Calculated properties

PBEsol, at 300 K with vibrations run on ordered Ba0.875Sr0.125 (space group Cmmm) finished: volume at 300 K with vibrations by PBEsol = 58.20 Å³ per atom
PBEsol, at 300 K with vibrations run on thiospinel CuIr2S4 (space group Fd-3m) finished: volume at 300 K with vibrations by PBEsol = 16.86 Å³ per atom; vs lab value: volume = 17.05 Å³/atom (295 K, diffraction)
PBEsol, at 300 K with vibrations run on Ga3Al2SiSb4 (space group C2) finished: volume at 300 K with vibrations by PBEsol = 27.48 Å³ per atom
PBEsol, at 300 K with vibrations run on Tm4IrHg3 intermetallic (space group P4/mmm) finished: volume at 300 K with vibrations by PBEsol = 22.37 Å³ per atom
PBEsol, at 300 K with vibrations run on LiGe (lithium germanide) (space group I41/a) finished: volume at 300 K with vibrations by PBEsol = 17.22 Å³ per atom; vs lab value: volume = 17.23 Å³/atom (293 K, diffraction)
PBEsol, at 300 K with vibrations run on TaB (space group Cmcm) finished: volume at 300 K with vibrations by PBEsol = 11.18 Å³ per atom; vs lab value: volume = 11.21 Å³/atom (diffraction)
PBEsol, at 300 K with vibrations run on Nb3AuZn intermetallic (space group P213) finished: volume at 300 K with vibrations by PBEsol = 16.65 Å³ per atom
PBEsol, at 300 K with vibrations run on RbHgAs (rubidium mercury arsenide) (space group P63/mmc) finished: volume at 300 K with vibrations by PBEsol = 32.28 Å³ per atom
PBEsol, at 300 K with vibrations run on LuUC2 (lutetium uranium carbide) (space group R-3m) finished: volume at 300 K with vibrations by PBEsol = 14.79 Å³ per atom
PBEsol, at 300 K with vibrations run on YAl2Si2 (yttrium aluminum silicide) (space group P-3m1) finished: volume at 300 K with vibrations by PBEsol = 19.84 Å³ per atom; vs lab value: volume = 20.06 Å³/atom (diffraction)
PBEsol, at 300 K with vibrations run on B1 Bi3 Th5 (space group P63/mcm) finished: volume at 300 K with vibrations by PBEsol = 27.86 Å³ per atom
PBEsol, at 300 K with vibrations run on B2 Co5 Mg2 Si1 (space group P4/mbm) finished: volume at 300 K with vibrations by PBEsol = 10.25 Å³ per atom
PBEsol, at 300 K with vibrations run on Hf2Zr3Si5 (space group Cmcm) finished: volume at 300 K with vibrations by PBEsol = 17.13 Å³ per atom
PBEsol, at 300 K with vibrations run on Y4PdGa12 intermetallic (space group Im-3m) finished: volume at 300 K with vibrations by PBEsol = 18.41 Å³ per atom
PBEsol, at 300 K with vibrations run on Sm3Er3Tl2 (space group Im-3m) finished: volume at 300 K with vibrations by PBEsol = 27.63 Å³ per atom
PBEsol, at 300 K with vibrations run on ErZn2Ga2 (space group I4/mmm) finished: volume at 300 K with vibrations by PBEsol = 17.50 Å³ per atom
PBEsol, at 300 K with vibrations run on Mg2RhB6 (space group Cmmm) finished: volume at 300 K with vibrations by PBEsol = 9.40 Å³ per atom
PBEsol, at 300 K with vibrations run on HoZn3 intermetallic (space group Pnma) finished: volume at 300 K with vibrations by PBEsol = 17.55 Å³ per atom; vs lab value: volume = 18.45 Å³/atom (diffraction)
PBEsol, at 300 K with vibrations run on BaRhP (barium rhodium phosphide) (space group P213) finished: volume at 300 K with vibrations by PBEsol = 22.37 Å³ per atom
PBEsol, at 300 K with vibrations run on Ni1 P3 Si2 (space group Cm) finished: volume at 300 K with vibrations by PBEsol = 17.07 Å³ per atom
PBEsol, at 300 K with vibrations run on Hf5Si3N (space group P63/mcm) finished: volume at 300 K with vibrations by PBEsol = 16.02 Å³ per atom
PBEsol, at 300 K with vibrations run on NaLi2Br3 (sodium lithium bromide) (space group P-3m1) finished: volume at 300 K with vibrations by PBEsol = 22.88 Å³ per atom
PBEsol, at 300 K with vibrations run on half-Heusler ZrNiBi finished: volume at 300 K with vibrations by PBEsol = 20.04 Å³ per atom
PBEsol, at 300 K with vibrations run on Ba3Mg3CuHg2 (space group P-62m) finished: volume at 300 K with vibrations by PBEsol = 30.72 Å³ per atom